Ni6GaO8 (No. 225)
functional: r2SCAN
remark: the magnetic order is undecided
largest atomic moment: 0.16 μB
magnetisation: 0.07 T
size of the spin polarisation at Fermi level: 99 %
lead of parallel spins over the best other order: 4 meV per magnetic atom

ZnAl2As2Te (Pmn21)
functional: r2SCAN
computed band gap: 1.64 eV

La4Mg7Ge6 (No. 12)
functional: r2SCAN
formation energy: -0.67 eV/atom

BiO2 (C2/c)
functional: the study of doping limits (r2SCAN, against HSE06's band edges)
n-type doping limit below the conduction-band bottom: -0.23 eV
p-type doping limit above the valence-band top: 0.84 eV

Zn7PdSb16F64 (C2/m)
functional: HSE06
computed band gap: 2.72 eV

Ta49As6Se17 (Pm)
functional: r2SCAN+rVV10
formation energy: -0.48 eV/atom

(011)-oriented (C3AsN3BrF7)(C3AsN3F8)3 surface (No. 1)
functional: r2SCAN+rVV10
surface energy: 0.10 J/m2

BiAlSn6O16 (No. 12)
functional: r2SCAN
volume: 11.9 Å³/atom

Na2Tl5Ag3Mg2Hg2S14 (No. 21), neutral Ag vacancy (V(Ag)), Ag-rich
functional: r2SCAN
formation energy: 1.50 eV

Zr8Ni7RuSi8 (Pm)
functional: r2SCAN
formation energy: -0.93 eV/atom

NaAgMgSnO4 (P21/c), (11-1) surface
functional: r2SCAN+rVV10
surface energy: 1.23 J/m2

SrCaCuO2I2 (No. 63)
functional: r2SCAN+U+rVV10
volume: 22.1 Å³/atom

TiGeO4 (No. 63)
functional: r2SCAN
volume: 11.6 Å³/atom

hafnium carbodiimide (No. 136)
functional: r2SCAN
formation energy: -0.59 eV/atom

(201)-oriented LaOsO3 surface (No. 62)
functional: r2SCAN
surface energy: 1.15 J/m2

PtSi2 (No. 64)
functional: r2SCAN
computed band gap: 0.00 eV

(010)-oriented ZrIr surface (No. 63)
functional: r2SCAN
surface energy: 1.80 J/m2

Mg3Cd2Be5Te10 (No. 1)
functional: r2SCAN+rVV10
formation energy: -0.61 eV/atom

Cs8H3S (No. 166)
functional: r2SCAN
largest atomic moment: 0.02 μB
magnetisation: 0.01 T
size of the spin polarisation at Fermi level: 4 %

Zr5O6S4 (I4/mmm)
functional: r2SCAN
remark: no self-trapped carrier was found
electron self-trapping energy: 0.00 eV

Ca5N3 (No. 12)
functional: r2SCAN+rVV10
density: 2.40 g/cm³
energy above competing phases: 56 meV/atom
cohesive energy: 4.10 eV/atom
states at Fermi level: 0.17 per eV per atom

Mn2Pd5I (No. 115)
functional: r2SCAN
largest atomic moment: 4.23 μB
magnetisation: 0.01 T
size of the spin polarisation at Fermi level: 15 %
lead of parallel spins over the best other order: -44 meV per magnetic atom

PaRhIr2Au2 (No. 12)
functional: LDA
shear modulus: 74 GPa
Young's modulus: 202 GPa

In7AsP6 (No. 36)
functional: r2SCAN+rVV10
volume: 25.8 Å³/atom

NaBa4Cu3S4F4 (P-42m)
functional: HSE06
computed band gap: 3.03 eV

HfGe53 (No. 216)
functional: r2SCANh
net magnetic moment: 0.00 μB/atom

LiCa3PtO6 (No. 167)
functional: r2SCAN
net magnetic moment: 0.09 μB/atom

(0001)-oriented Ti3Cd2B4 surface (No. 164), slab: large
functional: r2SCAN
adsorption energy of H by r2SCAN: 0.12 eV

HgZnGe2P4 (No. 82)
functional: r2SCAN+rVV10
formation energy: -0.13 eV/atom

ZnBeS2 (No. 92)
functional: r2SCAN+rVV10
computed band gap: 3.84 eV

Li2O (Fm-3m), gap: HSE06, wavelength: 589, thickness: 500
functional: r2SCAN with independent particles and HSE06's gap
spread of the onset of absorption between polarisations: 0.00 eV
absorption coefficient at 589 nm: 0.00 per μm
limiting solar efficiency of a film 500 nm thick: 0.0 %
electronic permittivity by independent particles: 2.60
Abbe number: 54.0
experiment: electronic permittivity 2.68 (infrared reflectivity)

SiHSeF (No. 6)
functional: r2SCAN+rVV10
density: 2.85 g/cm³
energy above competing phases: 46 meV/atom
cohesive energy: 3.90 eV/atom